Ta8In in I4/mmm
functional: MS0
V/N: 18 Å³/atom

monoclinic CaC2N2Se2 in C2/c, +3.6% [010] uniaxial strain, lateral dimensions fixed
functional: r²SCAN0
computed E_gap: 5.1 eV

orthorhombic VGa in Cmmm
functional: N12-SX
DOS within ~0.2 eV of EF: 0.357 states/eV per atom
average vF: 6.720 10⁵ m/s

tetragonal BaSe2 in I4/mcm, keeping the CaSe2 lattice
functional: HSE06 hybrid DFT
remark: doubtful: two programs disagree under PBEsol
computed E_gap: 1.7 eV

tetragonal Pd3Mg in I4/mmm
functional: HSE12s
DOS within ~0.2 eV of EF: 0.240 states/eV per atom
average vF: 4.958 10⁵ m/s

rhombohedral ordered LiMg0.5Cd0.5N in R3m
functional: GGA-PBEsol
elastic modulus C13: 80.22 GPa
elastic modulus C33: 146.3 GPa
elastic modulus C44: 79.47 GPa
Poisson's ratio (Voigt–Reuss–Hill average): 0.262
longitudinal wave speed cL in a polycrystal: 6.310 km s⁻¹
transverse sound velocity vt of the polycrystalline aggregate: 3.586 km s⁻¹

tetragonal NaFeI4 in I-4
functional: r2SCAN meta-GGA
remark: not the ground state
lowest optical phonon frequency at Γ (imaginary shown as negative): 17.54 1/cm

monoclinic Sn2TaNbO7 in Cm, +3% uniaxial strain parallel to [001]
functional: GGA-PBEsol
lowest optical phonon frequency at Γ (imaginary shown as negative): 50.38 1/cm
direction-averaged optical dielectric constant: 6.459
polarization-averaged long-wavelength refractive index: 2.542

In2AlN3 in P3m1, -0.5% uniaxial strain along [0001]
functional: N12
V/N: 14 Å³/atom

tetragonal Y3CoZn2 in P4/mmm
functional: r2SCAN meta-GGA
V/N: 22 Å³/atom

tetragonal MgIn2Se4 in I-42m
functional: r2SCAN meta-GGA
computed lowest direct band-gap energy E_dir: 1.550 eV

Sr2Rh3Zn in R-3m
functional: SG4
computed E_gap: 0.0 eV

ScPO4 in P2/c
functional: HSE06 hybrid DFT
computed E_gap: 5.3 eV
observed: ScPO4 (I41/amd): optical gap 7.5 eV (powder, exciton peak in VUV luminescence excitation spectrum)

monoclinic ordered CdBr2.5Cl0.5 in C2
functional: GGA-PBEsol
longitudinal wave speed cL in a polycrystal: 1.232 km s⁻¹
transverse sound velocity vt of the polycrystalline aggregate: 0.695 km s⁻¹
Debye temperature from elastic constants: 69.80 K

tetragonal Ti3Pt2Al in P4/mmm
functional: r²SCAN+SOC
V/N: 16 Å³/atom

monoclinic Mg2LaYNi4Ga4 in C2/m
functional: r2SCAN meta-GGA
mean interatomic distance between lanthanum and its 14 nearest neighbouring atoms: 3.310 angstrom
mean interatomic distance between yttrium and its 14 nearest neighbouring atoms: 3.280 angstrom

hexagonal ordered HfTa1.5Nb0.5N3 in P-6m2
functional: r2SCAN meta-GGA
ρph(300 K) in the ab plane: 43.90 micro-ohm cm
c-axis resistivity due to electron-phonon scattering at 300 K: 53.09 micro-ohm cm
electron-phonon coupling parameter: 0.448
electron mean free path λ (300 K): 5.166 nm

tetragonal ErGeS in P4/nmm
functional: HSE06 hybrid DFT
DOS within ~0.2 eV of EF: 0.265 states/eV per atom
near-EF spin polarization: -0.66 %
maximum local spin moment: 3.000 μ_B

cubic Co2Si in Fm-3m
functional: r²SCAN-L
remark: doubtful
net magnetization: 0.1 μB per atom

tetragonal ordered PbSe0.25Te0.75 in P4/mmm
functional: r²SCAN+rVV10
V/N: 33 Å³/atom

TaIrCoNi in I-4m2, on the lattice of TaIrPtNi
functional: GGA-PBEsol
computed E_gap: 0.0 eV

orthorhombic LaTaO4, +2% uniaxial strain parallel to [010]
functional: r2SCAN meta-GGA
cell parameter a: 3.948 angstrom
b: 15.01 angstrom
lattice parameter c: 5.613 angstrom
mass density: 7.666 g/cm³
average nearest-neighbour interatomic distance: 2.029 angstrom
shortest La–neighbor distance in the first coordination shell: 2.397 angstrom
observed: LaTaO4 (Cmc21): a = 3.946, b = 14.706, c = 5.664 Å (diffraction, on the paper's own axes)

orthorhombic Sc2SSe2 in Immm, under an applied pressure of 1 GPa
functional: r2SCAN meta-GGA
largest Sc–ligand distance in the first coordination shell: 2.697 angstrom
volume strain εV: -1.795 %

rhombohedral Ti2TaMo2 in R-3m
functional: EAM (force field)
G_VRH: 70.87 GPa
E_Hill: 186.1 GPa
elastic modulus C11: 276.4 GPa
elastic modulus C12: 121.5 GPa
elastic modulus C13: 98.33 GPa
elastic modulus C33: 300.6 GPa